Calculated properties

CsCl-type CsI by revTPSS -> lattice constant a 4.613 Å; vs experimental value: a = 4.567 Å (CsCl type, powder, 300 K, X-ray diffraction)
xenotime YPO$_{4}$ [I4$_{1}$/amd] by HSE06+D3 (remark: the highest polar mode's) -> TO phonon at Γ 1090 cm⁻¹
Sr$_{3}$Cr$_{2}$O$_{8}$ [R$\bar{3}$m] by RPBE -> volume 14.9 Å³ per atom; vs experimental value: volume 13.89 Å³/atom (diffraction)
rutile-type CrO$_{2}$ by PBEsol -> magnetic moment 0.67 μB per atom; vs experimental value: saturation moment per atom 0.67 μB (rutile, magnetization)
PtAs$_{2}$ [Pa$\bar{3}$] by rev-vdW-DF2 -> longitudinal speed of sound 4.95 km/s, transverse speed of sound 2.88 km/s, Debye temperature 358 K; vs experimental value: Debye temperature 325 K (approximate)
CsSmGeSe4 [P212121], on the r2SCAN+rVV10 structure by an optimally tuned hybrid (remark: 4f levels left out) -> calculated least direct gap 3.30 eV; vs experimental value: band gap 2.2 eV (orthorhombic)
YAu$_{3}$ [Pmmn] by LDA -> volume 18.6 Å³ per atom
C14 HfMn2 [P63/mmc] by r²SCANh -> volume 17.1 Å³ per atom; vs experimental value: volume 14.79 Å³/atom (diffraction)